Calculated properties

crystal & symmetry & theory & remark & result & experiment \\
\hline
Ti₂MnB₆ & R-3m, #166 & PBE & - & mass density 4.767 g/cm³; average nearest-neighbor distance 1.927 Å; unit-cell parameter a 5.216 Å; lattice constant c 9.560 Å; average distance from Mn to its 12 nearest neighbors 2.354 Å; average distance from Ti to its 12 nearest neighbors 2.361 Å & - \\
TaNbN2 & Imm2 & PBEsol & - & mass density 11.76 g/cm³; average nearest-neighbor distance 2.207 Å; average distance from N to its 6 nearest neighbors 2.219 Å & - \\
EuAl₂Ga₂ & I4/mmm, #139 & PBE & - & mass density 5.652 g/cm³; average nearest-neighbor distance 2.707 Å; unit-cell parameter a 4.287 Å; lattice constant c 11.05 Å; average distance from Ga to its 4 nearest neighbors 2.592 Å; average distance from Al to its 4 nearest neighbors 2.621 Å & a = 4.339, c = 10.967 Å (single crystal, 298 K, synchrotron single-crystal X-ray diffraction) \\
WCrN₂ & R3, #146 & PBEsol & - & mass density 12.19 g/cm³; average nearest-neighbor distance 2.059 Å; unit-cell parameter a 4.789 Å; lattice constant c 16.29 Å; average distance from Cr to its 6 nearest neighbors 2.077 Å & - \\
GaAl₃As₄ & Pm, #6 & r2SCAN & - & mass density 4.092 g/cm³; average nearest-neighbor distance 2.454 Å; unit-cell parameter a 6.587 Å; unit cell dimension b 4.005 Å; lattice constant c 6.928 Å; conventional unit-cell parameter β 90.02 degrees & - \\
Al2PSb & Pmn21 & PBE & - & mass density 3.420 g/cm³; average nearest-neighbor distance 2.455 Å; unit-cell parameter a 4.142 Å; unit cell dimension b 8.322 Å; lattice constant c 5.823 Å; average distance from P to its 4 nearest neighbors 2.423 Å & - \\
AlIn₅P₃As₃ & Pm, #6 & PBEsol & - & mass density 4.926 g/cm³; average nearest-neighbor distance 2.516 Å; unit-cell parameter a 7.234 Å; unit cell dimension b 4.182 Å; lattice constant c 10.24 Å; conventional unit-cell parameter β 90.06 degrees & - \\
L12 Ag₃Au & Pm-3m, #221 & PBE & - & mass density 12.14 g/cm³; average nearest-neighbor distance 2.930 Å; unit-cell parameter a 4.144 Å; average distance from Au to its 12 nearest neighbors 2.930 Å; average distance from Ag to its 12 nearest neighbors 2.930 Å & - \\
HfZr₄Ta₃S₁₆ & P3m1, #156 & PBE+D3(BJ) & - & mass density 5.416 g/cm³; average nearest-neighbor distance 2.519 Å; unit-cell parameter a 3.513 Å; lattice constant c 45.87 Å; average distance from Hf to its 6 nearest neighbors 2.519 Å; average distance from Ta to its 6 nearest neighbors 2.500 Å & - \\
MgZn2CdO4 & Pm & r2SCAN & - & mass density 5.332 g/cm³; average nearest-neighbor distance 1.992 Å; unit-cell parameter a 5.364 Å; unit cell dimension b 3.314 Å; lattice constant c 5.808 Å; conventional unit-cell parameter β 90.72 degrees & - \\
CaMg₃F₈ & Pm-3m, #221 & PBEsol & - & mass density 3.374 g/cm³; average nearest-neighbor distance 2.181 Å; unit-cell parameter a 5.071 Å; average distance from Ca to its 8 nearest neighbors 2.265 Å; average distance from Mg to its 8 nearest neighbors 2.174 Å & - \\
Ga₄SbAs₃ & P-43m, #215 & PBE & - & mass density 5.138 g/cm³; average nearest-neighbor distance 2.529 Å; unit-cell parameter a 5.869 Å; average distance from Sb to its 4 nearest neighbors 2.624 Å; average distance from As to its 4 nearest neighbors 2.515 Å & - \\
PbGe₃ & Cmcm, #63 & r2SCAN & - & mass density 6.499 g/cm³; average nearest-neighbor distance 2.519 Å; unit-cell parameter a 8.507 Å; unit cell dimension b 12.11 Å; lattice constant c 4.217 Å; average distance from Pb to its 4 nearest neighbors 2.720 Å & - \\
SnO₂ & P6₂22, #180 & PBEsol & - & mass density 3.680 g/cm³; average nearest-neighbor distance 1.934 Å; unit-cell parameter a 5.980 Å; lattice constant c 6.588 Å; average distance from Sn to its 4 nearest neighbors 1.934 Å & SnO2 (tetragonal, P42/mnm): density = 7 g/cm³ \\
ZrGeSi₄N₈ & C2/m, #12 & PBEsol & - & mass density 4.846 g/cm³; average nearest-neighbor distance 1.850 Å; unit-cell parameter a 9.872 Å; unit cell dimension b 5.734 Å; lattice constant c 5.735 Å; conventional unit-cell parameter β 125.0 degrees & - \\
Cs3RbBa4I12 & Pm & PBEsol & - & mass density 4.473 g/cm³; average nearest-neighbor distance 3.482 Å; unit-cell parameter a 9.085 Å; unit cell dimension b 5.216 Å; lattice constant c 20.03 Å; conventional unit-cell parameter β 90.45 degrees & - \\
K₄BrCl₃ & Im-3m, #229 & PBEsol & - & mass density 2.633 g/cm³; average nearest-neighbor distance 3.274 Å; unit-cell parameter a 7.560 Å; average distance from Cl to its 8 nearest neighbors 3.274 Å; average distance from Br to its 8 nearest neighbors 3.274 Å & - \\
WNbGeSi3 & Pm & PBEsol & - & mass density 8.400 g/cm³; average nearest-neighbor distance 2.635 Å; unit-cell parameter a 6.511 Å; unit cell dimension b 3.254 Å; lattice constant c 8.094 Å; conventional unit-cell parameter β 90.00 degrees & - \\
NbV₅Sn₂ & P-4m2, #115 & PBE & - & mass density 7.634 g/cm³; average nearest-neighbor distance 2.522 Å; unit-cell parameter a 5.064 Å; lattice constant c 4.961 Å; average distance from V to its 14 nearest neighbors 2.921 Å; average distance from Nb to its 14 nearest neighbors 2.938 Å & - \\
Ga4Al2N4SbP & Cm & PBE & - & mass density 4.506 g/cm³; average nearest-neighbor distance 2.017 Å; unit-cell parameter a 14.22 Å; unit cell dimension b 3.373 Å; lattice constant c 8.426 Å; conventional unit-cell parameter β 99.08 degrees & - \\
BaPbSr₂Ti₄O₁₂ & P4/mmm, #123 & r2SCAN & - & mass density 6.124 g/cm³; average nearest-neighbor distance 2.125 Å; unit-cell parameter a 5.573 Å; lattice constant c 7.886 Å; average distance from Ba to its 12 nearest neighbors 2.813 Å; average distance from Pb to its 12 nearest neighbors 2.809 Å & - \\
W3MoSe4Te2S2 & Pm & PBE+D3(BJ) & - & mass density 8.775 g/cm³; average nearest-neighbor distance 2.501 Å; unit-cell parameter a 5.694 Å; unit cell dimension b 3.298 Å; lattice constant c 12.93 Å; conventional unit-cell parameter β 91.12 degrees & - \\
ZnCuAl₄O₈ & F-43m, #216 & PBEsol & - & mass density 4.569 g/cm³; average nearest-neighbor distance 1.921 Å; unit-cell parameter a 8.095 Å; average distance from Cu to its 4 nearest neighbors 1.951 Å; average distance from Zn to its 4 nearest neighbors 1.948 Å & - \\
CdMn₂S₄ & Fd-3m, #227 & PBE & not the ground state & mass density 4.108 g/cm³; average nearest-neighbor distance 2.470 Å; unit-cell parameter a 10.43 Å; average distance from Cd to its 4 nearest neighbors 2.528 Å & - \\
Sb₃As₅O₁₂ & P1, #1 & PBE+D3(BJ) & - & mass density 4.696 g/cm³; average nearest-neighbor distance 1.854 Å; unit-cell parameter a 4.527 Å; lattice constant c 13.19 Å; average distance from As to its 3 nearest neighbors 1.838 Å; average distance from Sb to its 3 nearest neighbors 2.017 Å & - \\
Hf₂TaC₃ & Immm, #71 & PBE & - & mass density 13.20 g/cm³; average nearest-neighbor distance 2.276 Å; unit-cell parameter a 3.240 Å; unit cell dimension b 4.579 Å; lattice constant c 9.732 Å; average distance from Ta to its 6 nearest neighbors 2.271 Å & - \\
Al₅As₃Sb₂ & Cm, #8 & PBEsol & - & mass density 3.970 g/cm³; average nearest-neighbor distance 2.501 Å; unit-cell parameter a 13.73 Å; unit cell dimension b 4.160 Å; lattice constant c 10.16 Å; conventional unit-cell parameter β 119.6 degrees & - \\
CoIrNi₆Ge₄Si₄ & Pm, #6 & PBE & - & mass density 7.893 g/cm³; average nearest-neighbor distance 2.334 Å; unit-cell parameter a 5.323 Å; unit cell dimension b 3.389 Å; lattice constant c 11.73 Å; conventional unit-cell parameter β 90.20 degrees & - \\
Ti₂Sn₃Se₁₀ & C2/m, #12 & r2SCAN+D3(BJ) & - & mass density 5.569 g/cm³; average nearest-neighbor distance 2.619 Å; unit-cell parameter a 13.91 Å; unit cell dimension b 3.720 Å; lattice constant c 14.35 Å; conventional unit-cell parameter β 94.14 degrees & - \\
V₃TaNb₂C₆ & P-6, #174 & PBEsol & - & mass density 7.413 g/cm³; average nearest-neighbor distance 2.038 Å; unit-cell parameter a 5.140 Å; lattice constant c 5.791 Å; average distance from Ta to its 6 nearest neighbors 2.225 Å; average distance from Nb to its 6 nearest neighbors 2.162 Å & - \\
cubic BaTiO₃ & - & PBE & - & mass density 5.978 g/cm³; average nearest-neighbor distance 2.174 Å; unit-cell parameter a 4.016 Å; average distance from Ba to its 12 nearest neighbors 2.840 Å & density = 6 g/cm³ (cubic perovskite, approximate), a = 4.012 Å (cubic perovskite, above 200 C) \\
Cu₂Hf₃Zr & Cm, #8 & PBEsol & - & mass density 11.36 g/cm³; average nearest-neighbor distance 2.616 Å; unit-cell parameter a 10.40 Å; unit cell dimension b 3.189 Å; lattice constant c 7.987 Å; conventional unit-cell parameter β 123.7 degrees & - \\